DFT results

Compound	Symmetry	Functional	Incompressibility [GPa]	measured
Fe2Co12P7	P-6, No. 174	r2SCAN	219	-
CrWF6	R32	r2SCAN+U	35	-
Fe8Ti3O18	C2/m, No. 12	r2SCAN+U	116	-
bismuth(III) sulfate	C2/c, No. 15	r2SCAN+rVV10	51	-
lacunar spinel GaV4S8	F-43m, No. 216	PBEsol	90	bulk modulus = 116.3 GPa (single crystal, 295 K, single-crystal synchrotron X-ray diffraction in a diamond anvil cell)
AgMn3F8	P-1, No. 2	r2SCAN+U	85	-
CrV3O8	P-1, No. 2	r2SCAN+U	167	-
YWO4	P21/m, No. 11	r2SCAN+U	115	-
Mn4Co8Si2AsP	P4/mmm	r2SCAN	226	-
Ni2PtO4	Imma, No. 74	r2SCAN+U	172	-
PbWO3	P1, No. 1	r2SCAN+U	128	-
MoCrSi	Pnma, No. 62	r2SCAN	188	-
lithium orthoniobate	C2/m, No. 12	r2SCAN	80	-
NaCo2O4	I41/amd, No. 141	r2SCAN+U	157	-
LaMnGa	P4/nmm	r2SCAN	53	-
Sr2Fe3RuSi4	P4/nmm, No. 129	r2SCAN	63	-
VMn3Co8Si4	Pm-3m	r2SCAN	232	-
Co6Pd2B	P4/mmm, No. 123	r2SCAN	187	-
D022-ordered CrNi3	-	r2SCAN	196	-
W4Tc	I4/m, No. 87	r2SCAN	320	-
NaAl(CO3)2·10H2O	P-1, No. 2	r2SCAN+rVV10	23	-
Ni2TaO4	P2/m, No. 10	r2SCAN+U	100	-
LuMn2Al4	I4/mmm, No. 139	r2SCAN	84	-
Ni4Pd4Cu	I4/mmm, No. 139	r2SCAN	192	-